First-principles data

Ga4N3As (P3m1) / PET-MAD-S 1.6 (machine-learned potential) / volume 13.7 Å^3/atom
cubic TiTaCu<sub>2</sub> (Fm-3m) / r2SCAN / N(E) within ~0.2 eV of E<sub>F</sub> 1.112 states/eV per atom / mean Fermi speed 2.147 10⁵ m/s
monoclinic LaLu<sub>5</sub>Al<sub>2</sub>O<sub>12</sub> (Cm) / SevenNet-0 (machine-learned potential) / frequency of the lowest Γ-point optical mode (negative values denote imaginary frequencies) 63.75 1/cm
trigonal WSTe (P-3m1), ordered P-3m1 structure with 15% unlike-atom pairs / SevenNet-l3i5+D3(BJ) (machine-learned potential) / total energy minus that of the P-3m1 configuration in which 10% of pairs are unlike -14.34 meV/atom
rhombohedral ordered Mg<sub>0.5</sub>Hg<sub>0.5</sub>Te<sub>0.25</sub>Se<sub>0.75</sub> (R3m) / PET-OMat-S (machine-learned potential) / elastic stiffness c44 11.40 GPa / VRH Poisson's ratio 0.348 / longitudinal wave speed c<sub>L</sub> in a polycrystal 3.220 km s⁻¹ / transverse elastic wave velocity in the polycrystal 1.555 km s⁻¹ / elastic Debye temperature θ<sub>D</sub> 166.4 K
trigonal KInBr<sub>2</sub> (P-3m1) / PET-OMAD-S (machine-learned potential) / frequency of the lowest Γ-point optical mode (negative values denote imaginary frequencies) 39.45 1/cm
Sc5InN6 (P2/m), +2% uniaxial strain along [010], other dimensions held / PBE / mean NN distance 2.257 angstrom / d<sub>min</sub>(N–first shell) 2.218 angstrom / longest center-to-vertex distance in the N coordination polyhedron 2.347 angstrom
rutile stannic oxide, +1.6% biaxial strain in (001), no Poisson relaxation / PBEsol / mean NN distance 2.084 angstrom / d<sub>min</sub>(Sn–first shell) 2.084 angstrom / longest center-to-vertex distance in the Sn coordination polyhedron 2.104 angstrom
monoclinic ordered Ga<sub>1.5</sub>Al<sub>0.5</sub>O<sub>3</sub> (Cm) / revTPSS (remark: doubtful: it includes the strain energy of another functional's geometry) / formation energy -2.17 eV/atom
trigonal Al<sub>2</sub>CS (P3m1) / LDA / elastic Debye temperature θ<sub>D</sub> 640.9 K
tetragonal ordered LiCl<sub>0.8</sub>Br<sub>0.2</sub> (I4/mmm) / PET-OMat-S (machine-learned potential) / elastic stiffness c44 23.78 GPa
rhombohedral CoCu<sub>3</sub> (R-3m) / MACE-MPA-0 (machine-learned potential) / frequency of the lowest Γ-point optical mode (negative values denote imaginary frequencies) 79.35 1/cm
TiW2Ge3Si3 (Cm) / PET-OMAD-S (machine-learned potential) / volume 14.3 Å^3/atom
orthorhombic ZrPbSi<sub>2</sub>O<sub>8</sub> (Imm2), under an applied pressure of 5 GPa / PBEsol / average electron effective mass 0.29 m₀
Ge1 P4 Si2 Zn1 (I-4, #82) / PET-OMat-S (machine-learned potential) / volume 20.2 Å^3/atom
trigonal Na<sub>4</sub>PNF<sub>2</sub> (P3m1) / PBE+D3 (remark: doubtful: it includes the strain energy of another functional's geometry) / formation energy -1.32 eV/atom
zircon-type neodymium orthovanadate / PBE+U / formation energy -3.18 eV/atom
trigonal InAl<sub>2</sub>As<sub>3</sub> (P3m1) / rVV10 / formation energy 0.10 eV/atom
Ruddlesden-Popper distrontium titanate / PET-OMAD-S (machine-learned potential) / volume 13.4 Å^3/atom [measured: volume 13.58 Å³/atom (diffraction)]
ordered TiS<sub>0.5</sub>Se<sub>1.5</sub>, free-standing 2D crystal / GFN1-xTB (tight binding) / N(E) within ~0.2 eV of E<sub>F</sub> 0.413 states/eV per atom
cubic yttrium dialuminide (YAl<sub>2</sub>) (Fd-3m) / PBE+U / calculated electronic band gap 0.00 eV [measured: band gap 0 eV (a metal, no gap)]
rhombohedral WTi<sub>4</sub>C<sub>5</sub> (R-3m), uniaxial [0001] strain of +3.6%, laterally clamped / PET-OMat-S (machine-learned potential) / ΔE vs. the undeformed cell 18.87 meV/atom / σ (uniaxial, tension positive) 16.19 GPa
wurtzite indium(III) nitride / GFN1-xTB (tight binding) / volume 17.4 Å^3/atom [measured: volume 15.39 Å³/atom (diffraction)]
Be3ZnO3S (Pm) / AM05 (remark: doubtful) / frequency of the lowest Γ-point optical mode (negative values denote imaginary frequencies) 88.00 1/cm
rhombohedral InGaO<sub>3</sub> (R32), biaxial ε<sub>∥</sub> = -1%, (0001) plane / PBEsol / a-axis lattice constant 5.231 angstrom / c-axis lattice parameter 14.05 angstrom / theoretical density 6.960 g/cm^3 / mean NN distance 2.023 angstrom / d<sub>min</sub>(O–first shell) 1.971 angstrom / longest center-to-vertex distance in the O coordination polyhedron 2.081 angstrom
Y2O3 (P-421c), +2.4% biaxial strain in the (110) plane, other dimensions held / PBEsol / ΔE vs. the undeformed cell 9.306 meV/atom / average in-plane stress (tensile positive) 3.820 GPa
InAlN2 (Cm) / PET-OMat-S (machine-learned potential) / frequency of the lowest Γ-point optical mode (negative values denote imaginary frequencies) 91.33 1/cm
tetragonal Au<sub>2</sub>Ga (I4/mmm) / rev-vdW-DF2 / volume 17.3 Å^3/atom [measured: Au2Ga (Cmc21): volume 16.81 Å³/atom (diffraction)]
orthorhombic Ti<sub>3</sub>MoSi<sub>3</sub>Ge (Pmm2), biaxial ε<sub>∥</sub> = +1.6%, (100) plane / r2SCAN / N(E) within ~0.2 eV of E<sub>F</sub> 0.525 states/eV per atom / ΔE vs. the undeformed cell 4.890 meV/atom / average in-plane stress (tensile positive) 3.197 GPa
CuPt-ordered In<sub>0.5</sub>Al<sub>0.5</sub>P / PBEsol / volume 22.8 Å^3/atom
trigonal bismuth iodide (BiI<sub>3</sub>) (P-3) / PBE+D3(BJ) / volume 45.3 Å^3/atom [measured: volume 41.94 Å³/atom (diffraction)]
WMn (Cmmm) / PET-OMat-S (machine-learned potential) / volume 13.9 Å^3/atom